DFT (r2SCAN) gives Te (tellurium) (space group Pm-3m) an average volume per atom of 32.2 Å^3/atom. When Te (P3121) is measured, the volume is 33.99 Å³/atom (diffraction).

MACE-MPA-0 (machine-learned potential) gives NiCoHfSi2 (space group C2/m) an average volume per atom of 13.6 Å^3/atom.

DFT-PBEsol gives dolomite-type CaB2SnO6 an average volume per atom of 11.0 Å^3/atom. In the lab, it shows a volume of 10.96 Å³/atom (diffraction).

MACE-MPA-0 (machine-learned potential) gives PbSb2O6-type SrSb2O6 (space group P-31m) an average volume per atom of 15.0 Å^3/atom. Experiment gives it a volume of 14.35 Å³/atom (294 K, diffraction).

MACE-MPA-0+D3(BJ) (machine-learned potential) gives TiZrSr2O6 (space group P4mm) an average volume per atom of 13.4 Å^3/atom.

DFT-PBEsol gives MnFe2Co (space group P3m1) an average volume per atom of 9.9 Å^3/atom.

PBE+D3(BJ) predicts that GePbCSn (space group R3m) has an average volume per atom of 24.3 Å^3/atom.

PET-OMAD-S (machine-learned potential) gives B2 cesium bromide an average volume per atom of 38.1 Å^3/atom.